Calculated properties

LiNbO2 (P63/mmc), -3% uniaxial strain along [11-20], other dimensions held by r²SCAN+D3(BJ)-ATM (remark: without LO-TO splitting) -> highest optical phonon frequency at Γ 743 cm-1
CsF₆Fe (R-3m) by PBEsol+U (remark: without LO-TO splitting) -> highest optical phonon frequency at Γ 670 cm-1
S₆SnTaZr (P3m1) by rVV10 -> ΔH_f -1.08 eV per atom
SrGe2I6 (C2/m) by vdW-DF-C09 -> calculated minimum direct energy gap 2.408 eV
LaCoCd5 (P4/mmm) by PET-OMat-S (machine-learned potential) -> wavenumber of the lowest-lying optical phonon at the Brillouin zone centre (negative if imaginary) 31.40 cm-1
BaZnGaSn2 (I-4m2) by PBEsol -> stiffness matrix element C33 76.48 GPa, stiffness matrix element C44 29.39 GPa, directionally averaged bare plasma frequency 4.132 eV, unscreened plasma energy in the basal plane 4.868 eV, c-axis Drude plasma frequency 1.956 eV, direction-averaged ρλ 27.16 10⁻¹⁶ Ω m²
Al₃AsInSb₃ (Amm2) by PBEsol (remark: without LO-TO splitting) -> highest optical phonon frequency at Γ 337 cm-1
AsGaIn₂P₂ (I-4m2), +3% biaxial strain parallel to (001) by LDA -> volume per atom 24.8 Å3/atom
NbPd₃ (P6₃/mmc) by PBEsol -> ΔH_f -0.44 eV per atom
Ga₂NiSe₄ (P-42m) by PBEsol+SOC -> magnetic moment 0.22 μB per atom
LiGaSeS (I212121) by QSGW -> calculated E_g 4.73 eV
AlCl₆Cs₂Li (Fm-3m), pressurized to 1 GPa by rev-vdW-DF2 -> calculated E_g 3.80 eV
Co₅Rh₄Ru (P4/mmm) by PBEsol (remark: doubtful: it relaxed to a cell whose proportions differ from the given one's by over 8%) -> stiffness matrix element C44 129.2 GPa, maximum local spin moment 1.969 μ_B
alpha-Ti, +2% strain along [0001], no Poisson relaxation by r2SCAN -> calculated E_g 0.00 eV; vs measured: unstrained Ti (P63/mmc): band gap 0 eV (a metal, no gap)
Al₂MgTi₅ (Cmmm) by SCAN (remark: doubtful: it includes the strain energy of another functional's geometry) -> formation energy referenced to the I4/mmm phases of Ti₃Al and Mg₃Al 43.49 meV/atom
Hf6CO2 (P-31m) by MACE-MPA-0 (machine-learned potential) -> stiffness matrix element C44 68.19 GPa, Poisson's ratio (Voigt–Reuss–Hill average) 0.310, polycrystalline longitudinal elastic wave velocity v_l 4.561 km/s, transverse acoustic velocity v_T in polycrystalline form 2.392 km/s, Debye temperature derived from elastic moduli 318.3 K
Cd₂Hg₃Te₅ (R3m), -2% biaxial strain parallel to (0001) by HSE06 -> calculated minimum direct energy gap 0.421 eV
Y2Ir2Cu (Immm) by LAK -> N(E) within ~0.2 eV of E_F 0.552 states/eV per atom
F₆GeInLi (P312) by r2SCAN -> hole effective mass (harmonic mean over directions) 1.380 mₑ
CHf₂ (P-31m) by WC -> N(E) within ~0.2 eV of E_F 0.854 states/eV per atom
CsKLi₂S₄Sn₂ (Cm) by N12 -> hole effective mass (harmonic mean over directions) 1.547 mₑ
Ca₃N₂ (P6₃/mmc) by r2SCAN -> mass density 2.598 g/cm³, average nearest-neighbor distance 2.373 Å, cell parameter a 3.984 Å, length of lattice vector c 13.79 Å, d_avg (Ca site to first-shell neighbours) 2.444 Å; vs measured: Ca3N2 (cubic, Ia-3): density 2.54 g/cm³
B3 AlSb, uniaxial [111] strain of -2% by PET-OMat-S (machine-learned potential) -> strain-induced change in total energy 3.341 meV/atom, uniaxial tensile stress (negative in compression) -1.772 GPa
Te₂V (P-3m1) by rVV10 -> N(E) within ~0.2 eV of E_F 0.879 states/eV per atom, average v_F 1.854 10⁵ m/s, electron spin polarization in an energy window around E_F 74.34 %, maximum local spin moment 1.357 μ_B
CuLiMgZn (F-43m) by PET-MAD-S 1.6 (machine-learned potential) -> ΔH_f -0.05 eV per atom
Al4P3As (Pmm2) by r2SCAN -> ΔH_f -0.72 eV per atom
AlAs₂Ga₂P (I-4m2), uniaxial [100] strain of +1% by PBEsol -> wavenumber of the lowest-lying optical phonon at the Brillouin zone centre (negative if imaginary) 79.71 cm-1
Br₆GeInRb (P312) by LDA -> calculated minimum direct energy gap 2.271 eV
CaIn₂Si₂ (P-3m1) by r2SCAN (remark: doubtful) -> electron-phonon resistivity at 300 K 55.7 μΩ·cm
As₃SbSc₆Se₂ (C2) by r2SCAN -> mass density 5.035 g/cm³, average nearest-neighbor distance 2.719 Å, cell parameter a 6.784 Å, b-axis length 11.78 Å, length of lattice vector c 6.777 Å, angle β between the conventional lattice vectors a and c 109.4 degrees
AgC₃FLa₂O₉ (P-6m2) by SevenNet-l3i5 (machine-learned potential) -> stiffness matrix element C44 15.94 GPa, Poisson's ratio (Voigt–Reuss–Hill average) 0.367, polycrystalline longitudinal elastic wave velocity v_l 5.186 km/s, transverse acoustic velocity v_T in polycrystalline form 2.379 km/s, Debye temperature derived from elastic moduli 341.2 K
Ag₄AlGaPd₄ (Cmmm) by LDA (VWN) -> N(E) within ~0.4 eV of E_F 0.274 states/eV per atom